Calculated properties

According to PBE+U, V2Y3Lu2O12 (C2/m) has a magnetic moment of 0.1 μB per atom.
According to LDA, MoSnS4 (P-6m2) (under uniaxial strain of +4.5% in the [0001] direction) has a total energy per atom referenced to zero strain of 4.015 meV per atom and a tension-positive uniaxial stress of 1.538 GPa.
According to PBE+SOC, tetragonal barium metatitanate (+3.6% shear, axes [110] and [001]) (remark: doubtful: the cells may differ in a second way, such as a distortion that only some of them made, so their differences needn't come from the stated change) has a calculated energy band gap of 2.1 eV. Experimentally, unstrained BaTiO3 (perovskite, P4mm) has a band gap of 3.3 eV (approximate).
According to PBE, Be3Cd3SSe5 (P3m1) (-3% biaxial strain parallel to (0001)) has a cell length a of 3.830 Å, a c of 20.39 Å, a density of 5.071 g cm⁻³, an avg. NN distance rNN of 2.330 Å, a minimum first-shell distance around Se of 2.205 Å and a first-shell Se bond distance (max.) of 2.630 Å.
According to revPBE+D3(BJ), calcium selenate (F-43m) has an average volume per atom of 18 Å³/atom.
According to SCAN, SnIn2Au2Sb (P-4m2) has an electronic DOS in a window of about ±0.2 eV centered on the Fermi energy of 0.368 states/eV per atom.
According to PBE, rhombohedral LaFeO3 (R-3c) has a directionally averaged hole effective mass (harmonic mean) of 0.630 m₀ and a largest local magnetic moment (spin contribution) of 3.904 μB. In experiments on LaFeO3 (Pnma), the ordered moment is 4.6 μB (for Fe).
At the PET-MAD-S 1.6 (machine-learned potential) level, ordered MgPbAs1.5P0.5 (R3m) shows an incompressibility of 45 GPa.
According to PBEsol, MoNbTaP3 (Amm2) (under uniaxial strain of +1% in the [100] direction) has an electronic DOS in a window of about ±0.4 eV centered on the Fermi energy of 0.353 states/eV per atom, a total energy per atom referenced to zero strain of 1.428 meV per atom and a tension-positive uniaxial stress of 3.055 GPa.
According to HSE06@PBE, dipotassium sodium aluminum hexafluoride (Fm-3m) (-0.75% biaxial strain parallel to (111)) has a calculated energy band gap of 9.5 eV.
According to PBE0@PBE, ordered Y2Mg0.5Zn0.5Se4 (F-43m) has a calculated energy band gap of 2.3 eV.
At the MS2 level, a sheet of GeSb2Se4 (remark: doubtful) shows an electron affinity χ of 4.7 eV.
At the PET-OMAD-S (machine-learned potential) level, TiPbBa2O6 (Pmm2) (under uniaxial strain of -2.4% in the [100] direction) shows a total energy per atom referenced to zero strain of 4.788 meV per atom and a tension-positive uniaxial stress of -3.880 GPa.
At the B3LYP level, Zr2HfPb3Se9 (P3m1) (at 2 gigapascals) shows a calculated energy band gap of 1.2 eV.
At the LDA level, rock salt hafnium(IV) carbide (Fm-3m) shows an average volume per atom of 12 Å³/atom.
At the PET-OMat-S (machine-learned potential) level, AgPdPtCo (Pmmm) shows an average volume per atom of 15 Å³/atom.
At the PBE+U level, MnBa2B6O12 (R-3) shows an average volume per atom of 12 Å³/atom. In experiments on MnBa2B6O12 (R-3), the volume is 11.78 Å³/atom (diffraction).
According to MACE-MPA-0 (machine-learned potential), La2HfN2S2 (P-6m2) has an average volume per atom of 20 Å³/atom.
According to r²SCAN, GeSc2Se2Te2 (I-4m2) (-1.6% biaxial strain parallel to (001)) has a total energy per atom referenced to zero strain of 7.179 meV per atom and a half-trace of the in-plane stress tensor (compression negative) of -2.733 GPa.
According to PBEsol, AlGaInScS6 (R3) (-1.5% biaxial strain parallel to (11-20)) has a calculated minimum direct energy gap of 1.677 eV.
According to MACE-MPA-0 (machine-learned potential), HfSr2SiO6 (Fm-3m) has an average volume per atom of 12 Å³/atom.
According to PBE, MnFeScSrO6 (R3) has a density of 4.942 g cm⁻³, an avg. NN distance rNN of 2.019 Å, a cell length a of 5.396 Å, a c of 13.56 Å and an avg. NN distance at the Sc site (6 neighbors) of 2.168 Å.
According to PET-OMAD-S (machine-learned potential), ZnSc2O4 (Fd-3m) (+2% biaxial strain in the (001) plane, other dimensions held) has a total energy per atom referenced to zero strain of 9.873 meV per atom and a half-trace of the in-plane stress tensor (compression negative) of 6.451 GPa.
According to PBE, Ge3Si3N8 (R3) (-3.6% biaxial strain in the (0001) plane, other dimensions held) (remark: doubtful) has a total energy per atom referenced to zero strain of 51.64 meV per atom.
According to GW (G0W0 from PBE), Mg2PI (R3m) has a calculated minimum direct energy gap of 2.191 eV.
According to PBEsol, zeta-diniobium pentoxide (under uniaxial strain of -1.6% in the [010] direction) has a first-shell O bond distance (max.) of 2.197 Å and an average lateral strain of 0.447 %.
According to RPBE+D3, CsGeClI2 (Pmmm) has an electron band mass of 0.76 m₀.
According to PET-MAD-S 1.6 (machine-learned potential), TiSiC2 (P3m1) (remark: without LO-TO splitting) has a highest-frequency Γ mode without LO–TO splitting of 869 cm-1.
At the SCAN level, Sn2RuKO6 (P4/mmm) shows a magnetic moment of 0.5 μB per atom.
According to PBE+D3, LiHN2O6 (R32) (remark: doubtful) has an electronic DOS in a window of about ±0.2 eV centered on the Fermi energy of 0.518 states/eV per atom.
According to CHGNet 0.3.0+D3(BJ) (machine-learned potential), KMgNiO6I (P312) (+3.6% biaxial strain in the (0001) plane, other dimensions held) has a total energy per atom referenced to zero strain of 22.06 meV per atom and a half-trace of the in-plane stress tensor (compression negative) of 6.161 GPa.
At the PBEsol level, indium trifluoride (P-3m1) (lattice parameters set to LuF3 values) (remark: doubtful) shows a calculated energy band gap of 2.9 eV. As measured, unstrained InF3 (R-3c) has a band gap of 8.2 eV.